First-principles data

According to DFT (r2SCAN), monoclinic Ga8Al3 (No. 12) has a formation energy of 0.12 eV per atom.
At the DFT-LDA level, Co3Ni4Al7 (P4mm) (remark: doubtful: it includes the strain energy of another functional's geometry) shows a formation energy of -0.68 eV per atom.
According to DFT (r2SCAN), hexagonal La3Rh2In3 (No. 189) has a formation energy of -0.72 eV per atom.
At the DFT (r2SCAN) level, orthorhombic NiRu7Si12 (No. 21) shows a formation energy of -0.50 eV per atom.
According to hybrid DFT (HSE06), triclinic Al3Ga5N4P4 (No. 1) has a formation energy of -0.54 eV per atom.
According to rev-vdW-DF2, rhombohedral Li2IrCl6 (No. 148) has a formation energy of -1.22 eV per atom.
At the vdW-DF2 level, Ga3Al3Sb2PAs3 (Cm) shows a formation energy of -0.41 eV per atom.
At the SevenNet-l3i5 (machine-learned potential) level, triclinic Zr4CoRu3Si4 (No. 2) (remark: doubtful: it relaxed to a cell whose proportions differ from the given one's by over 8%) shows a formation energy of -0.84 eV per atom.
According to DFT (r2SCAN), orthorhombic Rb2Na4AsP (No. 25) has a formation energy of -0.45 eV per atom.
At the vdW-DF2 level, hexagonal Hf2TlC (No. 194) (remark: doubtful: it includes the strain energy of another functional's geometry) shows a formation energy of -0.48 eV per atom.
According to MACE-MPA-0 (machine-learned potential), Ba4Mg3 (I4/mmm) has a formation energy of 0.00 eV per atom.
At the BEEF-vdW level, Pd4BiAs3 (Imm2) (remark: doubtful: it includes the strain energy of another functional's geometry) shows a formation energy of -0.26 eV per atom.
At the r2SCAN+SOC level, Zr6In2N (Fm-3m) (remark: doubtful: it includes the strain energy of another functional's geometry) shows a formation energy of -0.65 eV per atom.
According to DFT (PBEsol), trigonal Nb2W3Si3C8 (No. 156) has a formation energy of 0.27 eV per atom.
According to PET-OMat-S (machine-learned potential), monoclinic Ba3Ag2Sn2 (No. 12) has a formation energy of -0.50 eV per atom.
According to DFT (PBEsol), rhombohedral Cd2BiSbO6 (No. 146) has a formation energy of -1.27 eV per atom.
According to MACE-MPA-0 (machine-learned potential), monoclinic MnAg4Au4Cu2 (No. 8) has a formation energy of -0.01 eV per atom.
According to r2SCAN+rVV10, hexagonal Zn2Mo3O8 (No. 186) (remark: doubtful: this method may have relaxed the cell to another structure than the given one) has a formation energy of -1.98 eV per atom.
According to r2SCAN+SOC, tetragonal CaMg4La5 (No. 123) (remark: doubtful: it includes the strain energy of another functional's geometry) has a formation energy of -0.08 eV per atom.
According to PET-OMat-S (machine-learned potential), a free-standing 2D crystal of monoclinic NbWTe4 (No. 8) (1 layer) (remark: doubtful: it includes the strain energy of another functional's geometry) has a formation energy of -0.27 eV per atom.
According to hybrid DFT (HSE06), CaPtP (P213) (remark: doubtful: it includes the strain energy of another functional's geometry) has a formation energy of -1.22 eV per atom.
According to MS0, triclinic Cu2Al2Se2TeS (No. 1) has a formation energy of -0.64 eV per atom.
According to DFT (r2SCAN), rhombohedral Ti3Rh4Au (No. 166) has a formation energy of -0.76 eV per atom.
At the DFT (r2SCAN) level, monoclinic Fr4Mg2Se3S (No. 8) shows a formation energy of -1.44 eV per atom.
According to PET-MAD-S 1.6 (machine-learned potential), hexagonal Ba2Ag3HgGa6 (No. 187) has a formation energy of -0.27 eV per atom.
According to hybrid DFT (HSE06), monoclinic Ti2TaSiGe5 (No. 5) has a formation energy of -0.42 eV per atom.
According to SOGGA, Si4C3Sn (R3m) (remark: doubtful: it includes the strain energy of another functional's geometry) has a formation energy of 0.33 eV per atom.
According to rSCAN, zircon-type ScAsO4 (I41/amd) has a formation energy of -2.45 eV per atom.
At the SevenNet-0 (machine-learned potential) level, tetragonal YTaO4 (No. 109) shows a formation energy of -3.21 eV per atom. Experiment gives YTaO4 (M' monoclinic, P2/c) a formation enthalpy of -2067 kJ/mol (powder, 298 K, oxide melt solution calorimetry with literature oxide enthalpies).
According to r2SCAN+rVV10, half-Heusler TiNiGe (F-43m) has a formation energy of -0.76 eV per atom.
At the PET-OMat-S (machine-learned potential) level, rhombohedral Co3AgCu3 (No. 160) shows a formation energy of 0.14 eV per atom.
At the r2SCAN+rVV10 level, K3ScH2F4 (C2/m) shows a formation energy of -2.53 eV per atom.